tetragonal In2NSb (P-4m2) was studied in r²SCAN (remark: without LO-TO splitting), where its maximum zone-center phonon frequency (no LO-TO splitting) equals 391 cm⁻¹.
Within PBEsol, Sn2BiTaO6 (P4/mmm) (remark: without LO-TO splitting) is found to have a maximum zone-center phonon frequency (no LO-TO splitting) of 731 cm⁻¹.
wurtzite gallium phosphide (+4.5% (11-20) biaxial strain) was studied in GFN1-xTB (tight binding) (remark: without LO-TO splitting), where its maximum zone-center phonon frequency (no LO-TO splitting) equals 289 cm⁻¹. When unstrained GaP (F-43m) is measured, the highest zone-centre phonon is 364.2 cm⁻¹ (far-infrared ellipsometry).
Within Stillinger-Weber (force field), rhombohedral ordered Cd0.25Hg0.25Zn0.5Te (R3m) (remark: without LO-TO splitting) is found to have a maximum zone-center phonon frequency (no LO-TO splitting) of 268 cm⁻¹.
2H-copper aluminum oxide (-1.2% (0001) biaxial strain) was studied in PBEsol+D3(BJ) (remark: without LO-TO splitting), where its maximum zone-center phonon frequency (no LO-TO splitting) equals 869 cm⁻¹. When unstrained CuAlO2 (delafossite, R-3m) is measured, the highest zone-centre phonon is 767 cm⁻¹ (powder, Raman spectroscopy).
orthorhombic palladium disulfide was studied in rVV10 (remark: without LO-TO splitting), where its maximum zone-center phonon frequency (no LO-TO splitting) equals 437 cm⁻¹. When PdS2 (Pbca) is measured, the highest zone-centre phonon is 482 cm⁻¹ (film, 10 nm, polarized Raman).
Within PBEsol, orthorhombic SrCaAsI (Pmm2) (remark: without LO-TO splitting) is found to have a maximum zone-center phonon frequency (no LO-TO splitting) of 240 cm⁻¹.
tetragonal ordered AlAs0.4Sb0.6 (I-4m2) (ε_biax = +1.5% in the (001) plane, all other strains zero) was studied in PBE+D3(BJ) (remark: without LO-TO splitting), where its maximum zone-center phonon frequency (no LO-TO splitting) equals 349 cm⁻¹.